Computed values

1. tetragonal calcium magnesium hafnium phosphide (CaMgHf2P4) [#123]: r²SCAN cell length a 5.382 Å, c-axis lattice parameter 5.334 Å
2. FeB-type YNi [Pnma]: PBEsol cell length a 7.044 Å, length of lattice vector b 4.068 Å, c-axis lattice parameter 5.393 Å, calculated density 6.343 g/cm³, average nearest-neighbor distance ⟨dNN⟩ 2.655 Å, separation of the closest pair of atoms 2.478 Å; vs experimental value: a = 7.12 Å (single crystal, single-crystal rotation and Weissenberg X-ray photographs, on the paper's own axes)
3. GeSb2SeTe3, two-dimensional structure: LDA cell length a 4.112 Å, vertical distance between the top and bottom atoms 10.59 Å
4. rhombohedral InGaNSb [#160]: PBEsol cell length a 3.879 Å, c-axis lattice parameter 19.74 Å, calculated density 6.203 g/cm³, average nearest-neighbor distance ⟨dNN⟩ 2.182 Å, separation of the closest pair of atoms 1.929 Å
5. wurtzite aluminum phosphide, Si-for-P substitution, 1 in 18: r²SCAN cell length a 3.863 Å, c-axis lattice parameter 6.391 Å, mean distance between the dopant and its 4 nearest neighbours 2.430 Å, ΔV/V (per-atom volumes) 0.772 %
6. orthorhombic niobium tungsten iridium oxide (NbWIr2O8) [#65]: PBEsol cell length a 6.537 Å, length of lattice vector b 6.651 Å, c-axis lattice parameter 6.124 Å
7. tetragonal Sn3Si4Ge7 [#119]: PBE cell length a 4.136 Å, c-axis lattice parameter 41.07 Å
8. Mo3InTe3 [P63/m]: PBEsol cell length a 9.321 Å, c-axis lattice parameter 4.563 Å; vs experimental value: a = 9.326, c = 4.59 Å (Tl2Mo6Se6 type, powder, X-ray diffraction)
9. rhombohedral hafnium tin sulfide (HfSn3S8) [#166]: PBE cell length a 7.469 Å, c-axis lattice parameter 18.12 Å
10. rhombohedral Sc3BIn [#166], N-for-B substitution, 1 in 7: PBEsol cell length a 6.512 Å, c-axis lattice parameter 7.970 Å, mean distance between the dopant and its 6 nearest neighbours 2.246 Å, ΔV/V (per-atom volumes) -2.171 %
11. NaAg3Li4S4 [P-43m], Pb substituting for Li (site 1 of 2), 25% Pb: PBE cell length a 6.313 Å, mean distance between the dopant and its 4 nearest neighbours 2.915 Å, ΔV/V (per-atom volumes) 13.37 %
12. tetragonal copper rhodium sulfide (CuRh2S4) [#141], Ag-for-Cu substitution, 1 in 4: PBEsol cell length a 6.910 Å, c-axis lattice parameter 9.819 Å, mean distance between the dopant and its 4 nearest neighbours 2.402 Å, ΔV/V (per-atom volumes) 2.100 %